DFT results

- Na2LaBiSe4 in P2/m: r2SCAN meta-GGA V/N 27.8 Å³/atom
- MnFe2Ge3 in Cmmm: PET-OMat-S (machine-learned potential) V/N 14.7 Å³/atom
- ordered Sn0.25Si0.125Ge0.625 in Cm, monoclinic, (001) in-plane biaxial strain of +1%: HSE06 hybrid DFT V/N 25.6 Å³/atom
- MgZnO2 in P63mc, at 1.5 GPa: PET-MAD-S 1.6 (machine-learned potential) V/N 11.7 Å³/atom
- PbW6Ge2P3 in Cmm2, orthorhombic: HSE06 hybrid DFT V/N 15.5 Å³/atom
- Au2SrTe2 in I4/mmm, tetragonal: vdW-DF3-opt2 V/N 26.6 Å³/atom
- Fr2K3I2Br3 in C2/m: r2SCAN meta-GGA V/N 46.5 Å³/atom
- Ba2CoAuN in P4/mmm, at 4.5 GPa: DFT-LDA V/N 20.8 Å³/atom
- ordered BeHg2Te0.5Se2.5 in Cm, monoclinic: SevenNet-0 (machine-learned potential) V/N 26.4 Å³/atom
- Sc2GeC in R3m, rhombohedral: DFT (PBEsol) V/N 16.2 Å³/atom
- hexagonal WC, +1.6% [0001] uniaxial strain: SevenNet-0 (machine-learned potential) V/N 10.6 Å³/atom [expt.: unstrained WC (P-6m2): volume 10.38 Å³/atom (diffraction)]
- CuSeO3 in P-1, triclinic, at 8 gigapascals: HSE06+D3(BJ) (remark: not the ground state) V/N 11.0 Å³/atom [expt.: CuSeO3 (P21/c) at ambient pressure: volume 13.36 Å³/atom (diffraction)]
- Ti6HfAl in P-6m2: MACE-MPA-0 (machine-learned potential) V/N 17.5 Å³/atom
- FrLi3S2 in P-3m1, +2% biaxial strain in the (10-10) plane: DFT (PBEsol) V/N 32.9 Å³/atom
- Tl2PbSe2O8 in R-3m, rhombohedral: DFT (PBEsol) V/N 16.2 Å³/atom
- RuVO4 in Cmmm, orthorhombic: r2SCAN meta-GGA V/N 10.0 Å³/atom
- GaZnPdRh in F-43m, cubic: MACE-MPA-0 (machine-learned potential) V/N 14.2 Å³/atom
- Al3P2Sb in Imm2, orthorhombic: DFT-LDA V/N 22.5 Å³/atom
- RhMoZr2 in P4/mmm, tetragonal: r2SCAN meta-GGA V/N 18.1 Å³/atom
- V2ZnO6 in Amm2, orthorhombic, at 2 gigapascals: OFR2 V/N 14.4 Å³/atom [expt.: V2ZnO6 (C2) at ambient pressure: volume 11.07 Å³/atom (diffraction)]
- IrV3Zr2 in R-3m, rhombohedral: vdW-DF-cx V/N 16.2 Å³/atom
- A7 Sb, (11-20) in-plane biaxial strain of +1%: PBEsol+SOC V/N 30.4 Å³/atom [expt.: unstrained Sb (R-3m): volume 29.96 Å³/atom (4 K, diffraction)]
- ordered Rb0.5K2.5P in P3m1, trigonal: DFT-LDA V/N 32.7 Å³/atom
- RuCaSi2 in P4/mmm, tetragonal: PET-OMAD-S (machine-learned potential) V/N 16.0 Å³/atom
- ordered GeS0.25Se0.25Te0.5 in R3m, rhombohedral: r2SCAN meta-GGA V/N 25.1 Å³/atom
- Al4Ru5Ti in P4/mmm, tetragonal: PET-MAD-S 1.6 (machine-learned potential) V/N 13.5 Å³/atom
- MgAg2SnTe4 in I-4, -2.4% uniaxial strain along [100]: DFT (PBEsol) V/N 32.5 Å³/atom
- Ru3Ti2Sb2 in R3m, rhombohedral: PET-MAD-S 1.6 (machine-learned potential) V/N 16.7 Å³/atom
- GaCsS2-mC16 in C2/c, monoclinic: DFT (PBEsol) V/N 30.2 Å³/atom [expt.: volume 30.83 Å³/atom (diffraction)]
- Ba2SrCaO4 in P2/m: rigid-ion Morse (force field) V/N 17.8 Å³/atom
- Sn2HfS5Se in P3m1, trigonal: rVV10 V/N 23.9 Å³/atom
- MnP in Cmcm: DFT-LDA V/N 10.9 Å³/atom [expt.: MnP (Pnma): volume 12.34 Å³/atom (diffraction)]